Calculated properties

Within DFT-HSE06, SrPb₄Se₄S (Immm, no. 71) (biaxial ε_∥ = -3%, (100) plane) is found to have a calculated band gap of 1.0 eV.

Within DFT (LDA), RbMgCrI₆ (P312, no. 149) is found to have a largest spin moment on one atom of 2.822 μB.

CsCl-type magnesium monoxide (at 16 GPa) was studied in TPSS, where its volume equals 8 Å³ per atom. In the lab, MgO (Fm-3m) at ambient pressure shows a volume of 9.31 Å³/atom (296 K, diffraction).

magnesium metagermanate (R3, no. 146) (R3 ordering, 88% unlike pairs) was studied in DFT-HSE06, where its density equals 5.085 g/cm³, its mean distance to the nearest neighbour equals 1.902 Å, its lattice constant a equals 4.976 Å and its lattice constant c equals 26.49 Å. Experimentally, MgGeO3 (ilmenite, R-3) has a density of 4.97 g/cm³.

TiCuAl (Imma, no. 74) was studied in HSE12s, where its density of states within about 0.2 eV of the Fermi level equals 0.374 states/eV per atom, its spin polarisation near the Fermi level equals 7.96 % and its largest spin moment on one atom equals 1.248 μB.

Within DFT (LDA), L12 titanium trialuminide is found to have a density of states within about 0.2 eV of the Fermi level of 0.579 states/eV per atom and a mean Fermi velocity of 5.259 10⁵ m/s.

V₃Al₂C₂N₃ (R3m, no. 160) was studied in MACE-MPA-0 (machine-learned potential), where its volume equals 9 Å³ per atom.

Within SevenNet-0 (machine-learned potential), Mg2SnSi2O8 (C2/m) is found to have a lowest optical phonon at the zone centre (negative if imaginary) of 171.3 cm⁻¹.

Mo₆Co₇ (R3̄m, no. 166) (at 4.5 GPa) was studied in MACE-MPA-0 (machine-learned potential), where its volume equals 12 Å³ per atom. In experiments on Mo6Co7 (R-3m) at ambient pressure, the volume is 12.90 Å³/atom (diffraction).

Within vdW-DF-cx, dry ice (carbon dioxide) is found to have a formation energy of -1.4 eV per atom.

Y3Co7Ir2 (R-3m) was studied in DFT-PBEsol, where its density of states within about 0.4 eV of the Fermi level equals 1.430 states/eV per atom, its spin polarisation near the Fermi level equals -32.84 % and its largest spin moment on one atom equals 1.220 μB.

Within DD-PBE0, Li₂Ti₇Nb₆O₃₀ (P3, no. 143) (under uniaxial strain of -4.5% in the [11̄00] direction, other dimensions fixed) is found to have a calculated smallest direct gap of 4.144 eV.

BaLiBi (P63/mmc) (+3.6% shear strain between [0001] and [1-100]) was studied in DFT-HSE06, where its mean distance to the nearest neighbour equals 3.131 Å, its shortest distance from Li to its first shell of neighbours equals 2.881 Å and its longest distance from Li to its first shell of neighbours equals 2.885 Å.

Pb₂Se₃ (R3̄c, no. 167) (+1% biaxial strain in (0001), no Poisson relaxation) was studied in DFT-HSE06, where its calculated band gap equals 0.0 eV.

Cu₄As₆N₁₂O (I4̄3m, no. 217) (constrained to the Cu₄P₆N₁₂O lattice) was studied in PBEsol+DMFT, where its largest lasting moment of a d shell in the paramagnet equals 0.863 μB and its largest instantaneous moment of a d shell equals 0.951 μB.

HgTeSe2 (C2/m) was studied in rev-vdW-DF2, where its bulk modulus equals 33 GPa.

Within AM05, HfSi₅N₈ (F4̄3m, no. 216) is found to have a mean electron effective mass of 0.49 electron masses.

Within WC, LiCd2GaS4 (I-42m) is found to have a hole mass (harmonic mean over directions) of 0.456 m_e.

Within DFT-PBEsol, MgMnF₆ (Fm3̄m, no. 225) (spin spiral with a rotation angle of 90°) is found to have a mean distance to the nearest neighbour of 1.823 Å.

ZrTeSe (P1, no. 1) (P1 ordering, 54% unlike pairs) was studied in BLYP, where its density of states within about 0.4 eV of the Fermi level equals 0.341 states/eV per atom.

Within DFT-PBEsol, Ti₄Co₈Sn₃Si (R3̄m, no. 166) is found to have a calculated band gap of 0.0 eV.

Within OFR2, Cd₂Zn₅S₇ (R3m, no. 160) is found to have a calculated band gap of 1.6 eV.

Within DFT-HSE06, LaAuSeSO₈ (P3m1, no. 156) is found to have a calculated smallest direct gap of 3.336 eV.

cubic GeTe (Fm-3m) (at 2 GPa) was studied in rev-vdW-DF2, where its Poisson's ratio (Hill average) equals 0.191. As measured, GeTe (rhombohedral, R3m) at ambient pressure has a Poisson's ratio of 0.25 (ceramic, 300 K, derived from ultrasonic sound velocities).

Within DFT (LDA), wurtzite zinc monosulfide is found to have a calculated band gap of 2.5 eV. Experimentally, it has a band gap of 3.89 eV (2H).

CoGeOS (P4/nmm, no. 129) was studied in r2SCAN+rVV10, where its reflectance at 589 nm equals 40.66 %, its refractive index at 589 nm equals 2.408, its extinction coefficient at 589 nm equals 2.149, its refractive index at 193 nm equals 1.858 and its extinction coefficient at 193 nm equals 0.914.

NaCrS2 (P-3m1) (on the lattice of NaRhS2) was studied in DFT-PBEsol, where its net magnetic moment equals 0.8 μB per atom.

Within r2SCAN+rVV10, LaMnSbO₆ (P312, no. 149) (biaxial ε_∥ = -2%, (0001) plane) is found to have a net magnetic moment of 0.3 μB per atom.

Within vdW-DF-cx, Fe₂Ga₂O₅ (P3̄m1, no. 164) (opposite spins on successive (112̄0) layers) is found to have a density of states within about 0.4 eV of the Fermi level of 0.626 states/eV per atom and a largest spin moment on one atom of 3.552 μB.

Within DFT-PBEsol, ordered ScTe₀.₅S₀.₅ (R3m, no. 160) (biaxial ε_∥ = +2%, (101̄0) plane) is found to have an energy relative to the unstrained cell of 8.710 meV/atom and a mean in-plane stress, positive in tension of 3.405 GPa.

Within DFT-PBEsol, Sr₄As₂ClBr (Cmmm, no. 65) (P2/m ordering, 62% unlike pairs) is found to have an energy relative to the P2/m order with 46% unlike pairs of 51.65 meV/atom.

Within PET-MAD-S 1.6 (machine-learned potential), Ti₂GeAs₃ (P4̄m2, no. 115) is found to have a bulk modulus of 103 GPa.